As measured, Mn2BaAs2 (I4/mmm) has an ordered moment of 3.9 μB (ThCr2Si2 type, for Mn). When Mn2BaAs2 in No. 139 is calculated with AM05, the Mn spin magnetic moment ms is 3.06 μB.
Experimentally, TlTaS3 (Pnma) has a = 9.228, b = 3.503, c = 14.209 Å (diffraction, on the paper's own axes). When TlTaS3 in Pnma is calculated with RPBE (remark: it relaxed far from the starting structure), the cell length a is 10.798 Å, the b-axis length is 3.564 Å and the cell length c is 16.019 Å.
When BiNbO4 in Pnna is calculated with DFT (PBEsol) (remark: of the electrons alone, at long wavelengths), the index of refraction is 2.50 and the double refraction is 0.118.
In the lab, ZnCa2Si2O7 (P-421m) shows a volume of 12.80 Å³/atom (diffraction). We ran HSEsol on ZnCa2Si2O7 in No. 113 and found that its V/N is 12.4 Å³/atom.
Experiment gives Bi7O5F11 (C2) a band gap of 4.05 eV (UV-vis diffuse reflectance). We ran HSE06 with spin-orbit coupling on Bi7O5F11 in No. 5 (on the r2SCAN structure) and found that its computed bandgap is 4.70 eV.
Measurements on BeCl2 (Ibam) find a formation enthalpy of -490.8 kJ/mol (orthorhombic, 298 K). We ran HSE06+D3 on α-BeCl2 and found that its formation energy is -1.59 eV atom⁻¹.
In the lab, CuLaOS (P4/nmm) shows a band gap of 3.14 eV (tetragonal, direct). We ran B3LYP on CuLaOS in No. 129 (on the r2SCAN structure) and found that its computed minimum direct band gap is 3.31 eV.
Measurements on CaAl2Si2O7(OH)2·H2O (Cmcm) find a formation enthalpy of -4858.5 kJ/mol for CaAl2Si2O8(H2O)2, or -2.6503 eV/atom (lawsonite). When CaAl2Si2O7(OH)2·H2O in Cmcm is calculated with r2SCAN meta-GGA, the formation energy is -2.57 eV atom⁻¹.
We ran rVV10 on MnBi2Te4 in No. 166 and found that its formation energy is -0.14 eV atom⁻¹.
When CdCl2-type NiI2 in No. 166 (on the r2SCAN+U+rVV10 structure) is calculated with DFT (PBEsol) (remark: on the structure from r²SCAN+U+rVV10), the optical dielectric constant is 11.6.
We ran PET-MAD (a learned potential that was trained on r2SCAN), at its own relaxed structure and not DFT's on AlB2-type NbB2 in P6/mmm and found that its V/N is 9.3 Å³/atom.
When V2Ba2Te2O11 in No. 11 is calculated with BLYP, the cell length a is 7.820 Å, the b-axis length is 7.889 Å, the cell length c is 9.941 Å and the unit cell parameter beta is 94.28 °.
When ZrS2 (P-3m1) is measured, the formation enthalpy is -576.9 kJ/mol (at 298 K). We ran HSEsol on 1T-ZrS2 in P-3m1 and found that its formation energy is -1.76 eV atom⁻¹.
When Bi2Mg3 (P-3m1) is measured, the shear modulus is 13.4 GPa (resonant ultrasound spectroscopy) and the Young's modulus is 36 GPa (by resonant ultrasound spectroscopy). When trigonal Bi2Mg3 is calculated with BEEF-vdW, the effective isotropic shear modulus μ is 14.7 GPa, the E (polycrystalline average) is 38.6 GPa, the polycrystalline Poisson's ratio ν is 0.310, the elastic modulus C11 is 58.9 GPa, the elastic modulus C12 is 27.3 GPa and the elastic modulus C13 is 17.3 GPa.
When spinel Cr2CoO4 in No. 227 is calculated with MS2, the Co spin magnetic moment ms is 2.36 μB and the Cr spin magnetic moment ms is 2.37 μB.
When CaCO3 (R-3c) is measured, the bulk modulus is 71 GPa (calcite). When calcite CaCO3 in R-3c is calculated with AM05, Reuss's bound, as under hydrostatic pressure, the compression modulus is 72 GPa.